[BLYP] orthorhombic CsTbCdSe3 (Cmcm, #63): lattice parameter a = 4.410 Å, b = 16.836 Å, lattice parameter c = 11.512 Å [measured: a = 4.261, b = 15.832, c = 11.11 Å (153 K, diffraction, on the paper's own axes)]
[revTPSS] cotunnite-type lead dibromide: lattice parameter a = 8.025 Å, b = 4.752 Å, lattice parameter c = 9.677 Å [measured: a = 8.068, b = 4.767, c = 9.466 Å (diffraction, on the paper's own axes)]